Calculated properties

Compound & Space group & System & Theory & Result & measured \\
\hline
monoclinic Ba5B3O9F & Cm, No. 8 & - & DFT-r2SCAN & cell volume per atom 17 Å³ per atom & Ba5B3O9F (Pnma): volume = 16.12 Å³/atom (293 K, diffraction) \\
rhombohedral CdAl4Sb4Se & R3m, No. 160 & - & mTASK & hole effective mass (harmonic mean over directions) 0.281 m_0 & - \\
tetragonal NbVRu4Zn2 & P4/mmm, No. 123 & -0.5% uniaxial strain along [110] & PET-OMAD-S (machine-learned potential) & strain energy Es 0.338 meV/atom; tension-positive uniaxial stress -1.552 GPa & - \\
tetragonal ScHf4Fe5 & P4/mmm, No. 123 & - & vdW-DF & calculated bandgap 0.0 eV & - \\